First-principles data

We ran DFT-PBEsol on Co8MoNiTa2 (P3m1, No. 156) and found that its cell length a is 4.630 Å and its lattice constant c is 7.531 Å.
We ran DFT (r2SCAN) on bismuth incorporated on the selenium sublattice (BiSe) (3-fold site) in a sheet of SbSe2 (sublattice concentration 1/48) and found that its net spin magnetisation per cell is 1 μ_B and its largest local spin magnetic moment μ_spin is 0.230 μ_B.
When the (110) facet of P2W (C2/m, No. 12) (8.7 Å slab) is calculated with SCAN+rVV10 (remark: doubtful: it includes the strain energy of another functional's geometry), the surface energy is 1.64 J m⁻².
We ran SCAN on the (001) facet of ClLaO2Pb (P2_1/m, No. 11) (15.8 Å slab) and found that its conduction band minimum below the vacuum level is 2.09 eV.
We ran GW (G₀W₀@HSE06) on Ba3O5Si (P-43m, No. 215) and found that its calculated largest gap near EF is 4.764 eV and its calculated HOMO-LUMO energy gap ΔEHL is 4.764 eV.
We ran hybrid DFT (HSE06) on the (100) facet of At2Cl2Cs2Pb (I4/mmm, No. 139) (14.1 Å slab) and found that its VBM depth below vacuum is 5.53 eV.
We ran HSE03 on zinc incorporated on the copper sublattice (ZnCu) in CuF5Hg (C2/m, No. 12) (sublattice concentration 1/4) (remark: doubtful: the moment doesn't fit the electron count, so bands are partly filled on this k-mesh) and found that its calculated largest gap near EF is 1.751 eV, its calculated HOMO-LUMO energy gap ΔEHL is 0.000 eV, its net spin magnetisation per cell is 1.247 μ_B and its largest local spin magnetic moment μ_spin is 1.157 μ_B.
When a (101)-cut slab of Al4AuPd (approximately 14 Å thick, {111} in cubic notation, with indium replacing the outermost aluminum) is calculated with optB86b-vdW, the WF is 4.06 eV.
We ran hybrid DFT (HSE06) on a nanosheet of F8HfSn2 and found that its VBM depth below vacuum is 7.23 eV.
We ran DFT (r2SCAN) on a (110) film of Ti4MnIr (about 8 Å thick) (remark: doubtful) and found that its WF is 4.31 eV.
When the (11-20) facet of Al4AsInSb4 (R3m, No. 160) (6.5 Å slab) is calculated with DFT-PBEsol, the surface energy is 0.59 J m⁻².
When Fe2Co3Ni4 (C2/m) is calculated with r2SCAN+rVV10, the volume per atom is 10.8 A^3/atom.
We ran hybrid DFT (HSE06) on Pt5W (Cmmm, No. 65) and found that its mean density of states in a window of roughly ±0.2 eV centred on EF is 0.602 states/eV per atom.
Measurements on SZn (F-43m) find a band gap of 3.7 eV (295 K, optical transmission). We ran hybrid DFT (HSE06) on zinc-blende SZn and found that its calculated largest gap near EF is 3.450 eV and its calculated HOMO-LUMO energy gap ΔEHL is 3.450 eV.
When Rb5ClI4 (Immm) is calculated with WC (remark: doubtful: it includes the strain energy of another functional's geometry), the enthalpy of formation is -1.88 eV/atom.
We ran hybrid DFT (HSE06) on Cu substituting for Sn in La2Sn2O7 (Fd-3m) (1 in 8) and found that its substitution energy is 6.85 eV.